Crystal & Symmetry & System & Functional & Remark & Calculated lowest direct bandgap [eV] & lab value \\
\hline
Ge$_3$Si & P-4m2 & biaxial ε$_∥$ = -3%, (001) plane & PBE0 & - & 1.927 & - \\
CaF2 & Fm-3m & +1.5% uniaxial strain along [001], other dimensions held & GW (G₀W₀@PBE) & - & 10.87 & unstrained CaF2 (fluorite, Fm-3m): smallest direct gap = 11.7 eV (single crystal, Γ15-Γ1 interband transition, above exciton peak, reflection spectra) \\
BaMg$_2$Sb$_2$ & P-3m1 & under an applied pressure of 1.5 GPa & LAK & - & 2.015 & - \\
SrI2 & Fm-3m & - & HSE & - & 3.991 & - \\
beta-cristobalite SiO$_2$ & I-42d & - & GGA-PBEsol & doubtful & 5.798 & SiO2 (P42/mnm): optical gap = 8.75 eV (single crystal, 290 K, optical absorption threshold) \\
tetragonal PtS & - & biaxial ε$_∥$ = -1%, (001) plane & GW (G₀W₀@PBE) & - & 1.246 & unstrained PtS (P42/mmc): band gap = 0.64 eV (thermal gap) \\
chalcopyrite-type NaPN$_2$ & - & - & GGA-PBEsol & - & 4.773 & - \\
NaInS2 & R-3m & - & LDA & - & 1.923 & - \\